First-principles data

[optB88-vdW] C12H12S4 (space group P21/c): mean electron mass = 2.93 m_e
[HLE17] 2H-ScCuO2, +1.5% [0001] uniaxial strain, lateral dimensions fixed: calculated smallest direct gap = 3.017 eV; vs experimental value: unstrained ScCuO2 (3-layer polytype, R-3m): optical gap = 3.88 eV (powder, UV-vis absorption spectra)